Calculated properties

r2SCAN run on orthorhombic Au5Ag2Al(1 0 0) surface [Pbam, no. 55], 5.6 Å slab finished: electronic DOS in a window of about ±0.2 eV centered on the Fermi energy = 0.363 states/eV per atom
r2SCAN run on tetragonal Sr4Ag [I4/m, no. 87] finished: average volume per atom = 45.0 Å³/atom
r2SCAN run on Hf2Ti2P5 [C2/m] finished: theoretical density = 6.159 g/cm3, mean distance to the closest neighbouring atom = 2.501 Å, a = 11.29 Å, lattice constant b = 5.110 Å, c-axis lattice parameter = 7.946 Å, lattice angle β of the conventional cell = 134.4 deg
MACE-MPA-0 (machine-learned potential) run on monoclinic SnGeSeTe [Pm, no. 6], V_Ge^×, 32-atom cell, μ_i = μ_i(pure element) finished: E_form = 0.15 eV
PBEsol+DMFT run on monoclinic Hf4NbC5 [C2/m, no. 12], V_Hf^× (site 1 of 2), 30-atom simulation cell finished: maximum dynamically screened moment of a d shell in the paramagnetic state = 0.043 μ_B, maximum short-time (τ = 0) d-shell moment = 1.639 μ_B
PBEsol run on monoclinic Mo2AsS2(0 1 0) surface [P21/m, no. 11], 7.9 Å slab finished: electronic DOS in a window of about ±0.2 eV centered on the Fermi energy = 0.450 states/eV per atom
BEEF-vdW run on tetragonal YTi2Co3(1 1 0) surface [P4/mmm, no. 123], 8.4 Å slab finished: electronic DOS in a window of about ±0.2 eV centered on the Fermi energy = 0.952 states/eV per atom
MS0 run on tetragonal MgLa4Zn [P4/mmm, no. 123], Al_Mg, 1/4 substitution finished: electronic DOS in a window of about ±0.4 eV centered on the Fermi energy = 1.156 states/eV per atom
WC run on tetragonal Ta4MoW3N4 [I4mm, no. 107] finished: electronic DOS in a window of about ±0.4 eV centered on the Fermi energy = 0.234 states/eV per atom
PET-OMat-S (machine-learned potential) run on hexagonal CoNi5 [P-6m2, no. 187] finished: bulk modulus B_0 = 198 GPa
PBEsol run on cubic Ba2MgSeO6 [Fm-3m, no. 225] finished: ΔE_f = -2.15 eV per atom
r2SCAN run on orthorhombic BiGaO3(0 1 0) surface [Pmc21, no. 26], 17.6 Å slab finished: computed electronic band gap = 1.83 eV
rVV10 run on W3MoCrN5 [P3m1], Ta substituting for W (site 2 of 3), 1 in 12 (remark: doubtful: it includes the strain energy of another functional's geometry) finished: substitutional energy = -2.15 eV
LDA run on orthorhombic MgNiO2 [Pmmm, no. 47] finished: computed widest gap in the density of states around E_F = 0.630 eV, computed gap between the highest occupied and lowest unoccupied levels = 0.630 eV
PET-MAD-S 1.6 (machine-learned potential) run on orthorhombic Zn2NH [Fddd, no. 70] finished: average volume per atom = 10.2 Å³/atom
HISS run on tetragonal InAl4N5 [I-4, no. 82] finished: computed minimum direct energy gap = 5.047 eV [experiment: Al0.8In0.2N (alloy, P63mc): band gap = 4.44 eV (film, in the basal plane, 300 K, spectroscopic ellipsometry)]